[HSE03] InAl2As3 (010) surface (No. 9), 6.2 Å thick film: electron affinity = 4.6 eV
[DFT-HSE06] Hf2Zr2Al3 (No. 65), neutral Al vacancy (V(Al)), periodic cell with 28 atoms: density of states within about 0.4 eV of the Fermi level = 0.460 states/eV per atom
[PET-MAD-S 1.6 (machine-learned potential)] Zr4Rh4SbAs3 (No. 215): bulk modulus = 147 GPa
[DFT-PBEsol] Zr3VN4 (No. 166), Ti on the vanadium site (Ti(V)), 1/4 substitution: substitution energy = -1.7 eV
[DFT (LDA)] ordered In0.8Ga0.2As (No. 87) (remark: doubtful: it includes the strain energy of another functional's geometry): formation energy = -0.1 eV per atom
[DFT-HSE06] Ag2CdSiS4 (Pmn21), Ga substituting for Cd, 1 in 4: calculated widest gap near the Fermi level = 1.102 eV, calculated gap between filled and empty levels = 0.409 eV, net spin moment of the cell = 1 μB, largest spin moment on one atom = 0.254 μB [experiment: undoped Ag2CdSiS4 (Pmn21): band gap 2.56 eV (powder, diffuse reflectance)]
[rVV10] LaPtI (No. 164), two-dimensional crystal, 1L nanosheet: formation energy = -1.4 eV per atom
[DFT-r2SCAN] HfTiMo2N4 (No. 12): lattice constant a = 12.30 Å, lattice constant b = 2.937 Å, lattice constant c = 5.062 Å
[DFT-r2SCAN] fluorite-type nickel disilicide, Pb on the Ni site (Pb(Ni)), 1/16 substitution: density of states within about 0.4 eV of the Fermi level = 0.331 states/eV per atom
[WC] NiB4O7 (Cmcm), Ge substituting for B (site 2 of 2), 12.5% Ge: calculated widest gap near the Fermi level = 0.908 eV, calculated gap between filled and empty levels = 0.000 eV
[DFT (LDA)] Ca2Al2O5 (dicalcium aluminate) (No. 46), Be on the Al site (Be(Al)) (4-fold site), 1/8 substitution (remark: doubtful: it includes the strain energy of another functional's geometry): substitution energy = 3.3 eV
[DFT-HSE06] TaPdZn2 (110) surface (No. 123), 6.1 Å thick film (remark: doubtful: the k-mesh, or the interpolation on it, may be too coarse): density of states within about 0.2 eV of the Fermi level = 0.612 states/eV per atom
[HSEsol] PbCd2ZnSe4 (Cm), (010) surface, 4.2 Å film (remark: doubtful: it includes the strain energy of another functional's geometry): surface energy = 0.2 J/m²
[DFT-PBEsol] Ir3Co4 (001) surface (No. 139), 12.2 Å thick film: density of states within about 0.2 eV of the Fermi level = 1.503 states/eV per atom, spin polarisation near the Fermi level = -11.85 %, largest spin moment on one atom = 1.526 μB
[DFT-PBEsol] Ca3Pd2Sn3 (C2/m), (010) surface, 4.6 Å film (remark: doubtful): density of states within about 0.2 eV of the Fermi level = 0.448 states/eV per atom
[DFT-PBEsol] Mn2FeGa (110) surface (No. 225), 6.1 Å thick film: density of states within about 0.2 eV of the Fermi level = 1.118 states/eV per atom, spin polarisation near the Fermi level = 8.76 %, largest spin moment on one atom = 3.243 μB
[DFT-HSE06] SrCaAuAl (010) surface (No. 38), 4.4 Å thick film: calculated band gap = 0.0 eV
[HISS] In3AlN2As2 (No. 8): density of states within about 0.4 eV of the Fermi level = 0.054 states/eV per atom
[DFT-r2SCAN] Hf4CN3 (C2/m), neutral C vacancy, 48-atom cell, from the pure elements: formation energy = 2.4 eV
[DFT-r2SCAN] GaAl3N2P2 (010) surface (No. 8), 3.5 Å thick film: electron affinity = 3.0 eV
[DFT-PBEsol] BaPd2InAl (No. 67), La on the Ba site (La(Ba)), 1/6 substitution: density of states within about 0.4 eV of the Fermi level = 0.545 states/eV per atom
[DFT-PBEsol] Sn2HgO2Cl2 (No. 12): mean electron effective mass = 0.50 electron masses
[DFT-r2SCAN] Cu6Zn6In (No. 12), neutral Cu-on-Zn antisite (Cu(Zn)) (site 3 of 3), periodic cell with 26 atoms: density of states within about 0.4 eV of the Fermi level = 0.235 states/eV per atom
[DFT-HSE06] In5P2As2Sb (No. 8): calculated smallest direct gap = 0.433 eV